hybrid DFT (HSE06) run on Ca₄ZnO₅ in C2/m finished: calculated energy band gap = 5.0 eV
hybrid DFT (HSE06) run on Ga2Al4O9 in P-3c1 finished: calculated energy band gap = 6.6 eV
DFT (r2SCAN) run on NbZn₆ in Fm-3m finished: calculated energy band gap = 0.0 eV
revTPSS run on SrCo₄As₁₂ in Im-3 finished: calculated energy band gap = 0.0 eV
r2SCAN+rVV10 run on chalcopyrite silver indium telluride finished: calculated energy band gap = 0.6 eV; vs measured: band gap = 0.97 eV (chalcopyrite, 300 K)
r2SCANh run on Sm₂PdO₄ in P2₁/c (remark: 4f levels left out) finished: calculated energy band gap = 1.3 eV
hybrid DFT (HSE06) run on Cu2HgSiSe2S2 in C2 finished: calculated energy band gap = 1.2 eV
hybrid DFT (HSE06) run on β-germanium telluride finished: calculated energy band gap = 0.5 eV; vs measured: GeTe (R3m): optical gap = 0.8 eV (crystalline, approximate absorption edge, probably Burstein-shifted above the true gap)
DFT (r2SCAN) run on MnFe₃Si₄ in R3 finished: calculated energy band gap = 0.0 eV
hybrid DFT (HSE06) run on cuspidine-type Gd₄Ga₂O₉ finished: calculated energy band gap = 5.2 eV
hybrid DFT (HSE06) run on chalcopyrite lithium gallium telluride in I-42d finished: calculated energy band gap = 2.5 eV; vs measured: band gap = 2.41 eV
hybrid DFT (HSE06) run on BaCa₂Cl₆ in P-31m finished: calculated energy band gap = 7.0 eV